Ba2CaSrNb2O9 (space group P-3m1) by r2SCAN → volume 15.3 Å³/atom
NWZr2 (space group No. 194) by HSE06 → calculated band gap 0.00 eV
HfMo2N4Nb (space group No. 10) by rMS-RPBEl → density of states within about 0.2 eV of the Fermi level 0.402 states/eV per atom
TiFeO3 (space group Amm2) by HISS → volume 11.7 Å³/atom [expt.: TiFeO3 (R-3): volume = 10.53 Å³/atom (diffraction)]
ordered CuInS1.5Te0.5 (space group No. 5) by HSE06 (remark: doubtful: it includes the strain energy of another functional's geometry) → formation energy -0.54 eV/atom
lead(IV) sulfide (PbS2) (space group No. 186) by vdW-DF-C09 (remark: doubtful: it relaxed to a cell whose proportions differ from the given one's by over 8%) → density of states within about 0.4 eV of the Fermi level 0.495 states/eV per atom
AlGe2Sb (space group No. 122) by SevenNet-l3i5 (machine-learned potential) → formation energy 0.02 eV/atom
Ir2PdZn3 (space group No. 65) by r2SCAN → lowest optical phonon at the zone centre (negative if imaginary) 52.95 cm⁻¹